Simulation summary

Q: What does r2SCAN+SOC give for a neutral vacancy on the aluminum sublattice (4-fold site) in rhombohedral LaIr2CoAl4 (No. 166) (32-atom supercell, elemental reference states)?
A: The formation energy E_f is 2.6 eV.

Task: estimate the MS0 result for an iron atom occupying a molybdenum lattice site in wolframite-type magnesium molybdate (1-in-4 replacement) (remark: doubtful).
Answer: calculated width of the largest electronic gap close to EF 0.891 eV
Experimentally, undoped MgMoO4 (C2/m) has a band gap of 4.97 eV (single crystal, optical absorption edge).

Task: estimate the mBEEF result for CaTi2O4-type magnesium chromite (remark: not the ground state).
Answer: calculated width of the largest electronic gap close to EF 1.692 eV and calculated HOMO-LUMO energy gap ΔEHL 1.692 eV
When MgCr2O4 (Fd-3m) is measured, the band gap is 3.47 eV (nanostructure, UV-vis absorbance).

Task: estimate the HSE06 result for a neutral vacancy on the magnesium sublattice (site 4 of 4) in monoclinic Mg4Ni5Sn6 (No. 8) (45-atom supercell).
Answer: average DOS within approximately ±0.4 eV of the Fermi level 0.375 states/eV per atom

Q: What does LDA give for rhombohedral CdAt2 (No. 166)?
A: The lowest zone-center optical phonon frequency (negative if imaginary) is 14.21 cm-1.

Task: estimate the LDA result for Pb substituting for Sn in Mg4Au2Sn (R-3m) (1 in 4) (remark: doubtful: it includes the strain energy of another functional's geometry).
Answer: energy of substitution 0.3 eV

Task: estimate the PBEsol result for a film with its surfaces parallel to the (110) planes of TiNb (approximately 14 Å thick, with Zn on the outermost Nb sites).
Answer: avg. NN distance rNN 2.678 Å, out-of-plane distance between the outermost atoms 11.13 Å and minimum distance d_min from a substitution site to any atom in the rest of the slab 2.669 Å

Q: What does PBEsol give for a silicon atom occupying a gallium lattice site (next to 8 Ga and 4 Hf) in monoclinic Mg2HfGa5 (No. 12) (1-in-20 replacement) (remark: doubtful)?
A: The average DOS within approximately ±0.4 eV of the Fermi level is 0.368 states/eV per atom.

Task: estimate the HSE06+D3(BJ) result for hexagonal niobium diselenide (No. 194).
Answer: average DOS within approximately ±0.4 eV of the Fermi level 0.521 states/eV per atom

Q: What does HSE06 give for a neutral Ca vacancy in CaCuAs (P-6m2) (24-atom cell)?
A: The average DOS within approximately ±0.4 eV of the Fermi level is 0.208 states/eV per atom.

Task: estimate the HSE06 result for the cubic Cs2TlMnCl6 (110) surface (No. 225) (slab thickness = 7.5 Å).
Answer: calculated VBM–CBM gap 1.5 eV

Task: estimate the r2SCAN+SOC result for the (110) surface of W4Ir5Zn (P4/mmm) (7.8 Å film).
Answer: vacuum work function 4.9 eV

Q: What does SOGGA give for a neutral vacancy on the molybdenum sublattice in orthorhombic Ta3Mo (No. 71) (36-atom supercell, Ta-rich conditions) (remark: doubtful: it includes the strain energy of another functional's geometry)?
A: The formation energy E_f is 3.4 eV.

Q: What does WC give for hexagonal ScPdGa (No. 189)?
A: The average DOS within approximately ±0.2 eV of the Fermi level is 0.685 states/eV per atom.

Task: estimate the PBEsol result for the cubic K3CrH6 (110) surface (No. 225) (slab thickness = 5.9 Å).
Answer: magnetization M 0.3 Bohr magnetons per atom

Task: estimate the r2SCAN result for the tetragonal PuSbTe (100) surface (No. 129) (slab thickness = 4.3 Å).
Answer: electron affinity 5.1 eV

Q: What does PBEsol give for the monoclinic CoAg3Cu2 (100) surface (No. 12) (slab thickness = 4.1 Å)?
A: The avg. NN distance rNN is 2.544 Å, the film thickness (nucleus to nucleus) is 3.024 Å and the minimum interatomic distance is 2.438 Å.

Task: estimate the r2SCAN result for the monoclinic Sr2Pt2Al3 (100) surface (No. 12) (slab thickness = 4.9 Å) (remark: doubtful).
Answer: average DOS within approximately ±0.2 eV of the Fermi level 0.538 states/eV per atom

Task: estimate the WC result for tetragonal LiLuS2 (No. 141).
Answer: conduction-band effective mass 0.34 mₑ

Task: estimate the r2SCAN result for a neutral O vacancy in Cs2OsO2F4 (C2/m) (36-atom cell, from the pure elements).
Answer: formation energy E_f 3.3 eV

Task: estimate the SCAN+rVV10 result for the monoclinic copper(II) hexafluorozirconate (001) surface (No. 12) (slab thickness = 12.4 Å).
Answer: electron affinity 6.9 eV

Task: estimate the PBEsol result for the (110) surface of MnCo2Al (Fm-3m) (9.9 Å film).
Answer: average DOS within approximately ±0.2 eV of the Fermi level 0.895 states/eV per atom, electron spin polarization in an energy window around EF 36.52 % and maximum atom-resolved spin moment 3.007 μ_B

Task: estimate the PBEsol result for a zirconium atom occupying a titanium lattice site in tetragonal Pb2TiNbO6 (No. 123) (1-in-4 replacement).
Answer: average DOS within approximately ±0.4 eV of the Fermi level 0.289 states/eV per atom

Task: estimate the r2SCAN result for Ni4Si (I4/m).
Answer: average DOS within approximately ±0.2 eV of the Fermi level 1.101 states/eV per atom

Task: estimate the HISS result for the tetragonal MgPd5Ag4 (101) surface (No. 123) (slab thickness = 9.3 Å) (remark: doubtful: it includes the strain energy of another functional's geometry).
Answer: surface energy σ 1.3 J/m^2

Task: estimate the SCAN+rVV10 result for a lutetium atom occupying an indium lattice site (10-fold site) in tetragonal indium monotelluride (No. 140) (1-in-16 replacement).
Answer: calculated HOMO-LUMO energy gap ΔEHL 0.000 eV

Task: estimate the r2SCAN result for a rhenium atom occupying a magnesium lattice site in zincblende magnesium selenide (No. 216) (1-in-27 replacement).
Answer: total magnetic moment per cell 0.997 μ_B and maximum atom-resolved spin moment 0.618 μ_B

Task: estimate the r2SCAN result for the monoclinic FePt3Ga (100) surface (No. 15) (slab thickness = 4.4 Å).
Answer: average DOS within approximately ±0.2 eV of the Fermi level 0.491 states/eV per atom, electron spin polarization in an energy window around EF -26.05 % and maximum atom-resolved spin moment 3.555 μ_B

Q: What does LDA give for tetragonal PdTl2Br2Cl4 (No. 139) (remark: doubtful: it includes the strain energy of another functional's geometry)?
A: The formation energy is -0.8 eV atom⁻¹.

Q: What does r2SCAN give for cubic Rb2SeCl6 (No. 225)?
A: The cell length a is 10.08 Å.
As measured, it has a = 10 Å (K2PtCl6 type (J1_1)).

Q: What does r2SCAN give for tetragonal TiNb2Mo3 (No. 123)?
A: The V/N is 16 Å³/atom.

Task: estimate the LDA result for monoclinic GeBi2Te4 (No. 8).
Answer: calculated VBM–CBM gap 0.3 eV
As measured, GeBi2Te4 (trigonal, R-3m) has a band gap of 0.19 eV.